First-principles data

Nb4Cu3 (#191) | r2SCAN | volume 15.2 Å3/atom
PdAu2Sn4 (R-3m) | PBEsol | volume 22.6 Å3/atom
Ba4TeO3 (Pm-3m) | r2SCAN | volume 28.8 Å3/atom
Ga2Al3P3As2 (#160), +1% biaxial strain in the (0001) plane | r²SCAN+rVV10 | volume 21.5 Å3/atom
wurtzite boron phosphide, +1.6% uniaxial strain along [0001] | GFN1-xTB (tight binding) | volume 12.1 Å3/atom [experiment: unstrained BP (F-43m): volume = 11.68 Å³/atom (diffraction)]
barium metavanadate (BaV2O6) (#12) | AM05 (remark: doubtful: it relaxed to a cell whose proportions differ from the given one's by over 8%) | volume 16.2 Å3/atom
IGZO (InGaZnO4) (#160), -4.5% uniaxial strain along [11-20] | HSE06 | volume 11.5 Å3/atom
YAlGe (Cmcm) | PET-OMat-S (machine-learned potential) | volume 22.6 Å3/atom [experiment: volume = 20.31 Å³/atom (diffraction)]
hydrogen (H) (#194) | r²SCAN+D3(BJ) (remark: doubtful: two programs disagree under rVV10) | volume 13.6 Å3/atom
Ga2AlP2Sb (#119), at 3 GPa | PBEsol | volume 21.9 Å3/atom
IrPtSn4 (P4/mmm), +1.6% biaxial strain in the (001) plane | LDA | volume 21.5 Å3/atom
Sn2PbSi5 (#111), -0.75% uniaxial strain along [001] | vdW-DF3-opt1 | volume 25.7 Å3/atom
Al2B2PAs3 (#8) | HSE06 | volume 17.4 Å3/atom
Y2Mn2CoRuGe4 (#21) | r²SCAN+rVV10 | volume 16.8 Å3/atom
MgZr3Au2NiAl2 (#38) | r²SCAN+SOC | volume 18.0 Å3/atom
Ca6SeS5 (#12) | PET-OMAD-S (machine-learned potential) | volume 22.8 Å3/atom
Ti3Mo2 (#166), +2% biaxial strain in the (0001) plane | r²SCAN-L | volume 16.7 Å3/atom
NbAuAl (#187) | r2SCAN | volume 16.9 Å3/atom
ZrAl (Pnma) | HSE06 | volume 19.3 Å3/atom
HfIrCu4 (#216) | PET-OMat-S (machine-learned potential) | volume 13.4 Å3/atom
BaSiN2 (I-42d), +1.6% biaxial strain in the (110) plane | r2SCAN | volume 14.6 Å3/atom [experiment: unstrained BaSiN2 (Cmce): volume = 15.09 Å³/atom (150 K, diffraction)]
Ba2AuCuAl6 (#166) | r²SCAN+rVV10+SOC | volume 23.1 Å3/atom
rock-salt potassium fluoride, +1.6% biaxial strain in the (111) plane | SCAN | volume 18.8 Å3/atom [experiment: unstrained KF (Fm-3m): volume = 19.11 Å³/atom (diffraction)]
MgCdS2 (#7) | PET-OMat-S+D3(BJ) (machine-learned potential) | volume 22.5 Å3/atom